[PET-OMat-S (machine-learned potential)] CdHfNSb (#156) (remark: without LO-TO splitting): highest zone-center phonon = 700 cm⁻¹
[SevenNet-0 (machine-learned potential)] SrPb3 (Pm-3m) (remark: without LO-TO splitting): highest zone-center phonon = 82 cm⁻¹
[PET-OMat-S (machine-learned potential)] RuCo₃Si₈ (#65) (remark: without LO-TO splitting): highest zone-center phonon = 346 cm⁻¹
[MACE-MPA-0 (machine-learned potential)] zinc silicon nitride (#160) (remark: without LO-TO splitting): highest zone-center phonon = 967 cm⁻¹
[r2SCAN] ordered Sc₀.₅Al₀.₅N (#123) (remark: doubtful; without LO-TO splitting): highest zone-center phonon = 655 cm⁻¹
[PBEsol] ordered HgSe₀.₈Te₀.₂ (#119), +1% axial strain in the [001] direction (remark: without LO-TO splitting): highest zone-center phonon = 162 cm⁻¹
[SevenNet-l3i5 (machine-learned potential)] LuSi₂TaO₈ (#119) (remark: without LO-TO splitting): highest zone-center phonon = 1031 cm⁻¹
[rev-vdW-DF2] cadmium chloride (#166) (remark: without LO-TO splitting): highest zone-center phonon = 223 cm⁻¹
[Stillinger-Weber (force field)] ordered HgSe₀.₂₅Te₀.₇₅ (#215), -2.4% axial strain in the [111] direction (remark: without LO-TO splitting): highest zone-center phonon = 200 cm⁻¹
[PBEsol] Ba2ZrTiO6 (Fm-3m), -0.8% biaxial strain in the (110) plane (remark: without LO-TO splitting): highest zone-center phonon = 792 cm⁻¹
[PBE] wurtzite zinc telluride, -2% axial strain in the [0001] direction (remark: without LO-TO splitting): highest zone-center phonon = 177 cm⁻¹; vs observed: unstrained ZnTe (zinc blende, F-43m): highest zone-centre phonon = 177 cm⁻¹ (single crystal, 300 K, off-resonance Raman)
[PW91] tin disulfide, two-dimensional crystal, +1.5% equibiaxial in-plane strain (remark: without LO-TO splitting): highest zone-center phonon = 338 cm⁻¹
[rigid-ion Morse (force field)] ordered Ca₀.₅Ba₀.₅ZrO₃ (#38) (remark: without LO-TO splitting): highest zone-center phonon = 892 cm⁻¹
[r2SCAN] arsenic selenide, two-dimensional crystal (remark: doubtful: it relaxed to a cell whose proportions differ from the given one's by over 8%; without LO-TO splitting): highest zone-center phonon = 291 cm⁻¹
[PBE] Ca₃SeTe₂ (#187) (remark: without LO-TO splitting): highest zone-center phonon = 247 cm⁻¹
[PBE] L10 titanium aluminide, at p = 9 GPa (remark: without LO-TO splitting): highest zone-center phonon = 344 cm⁻¹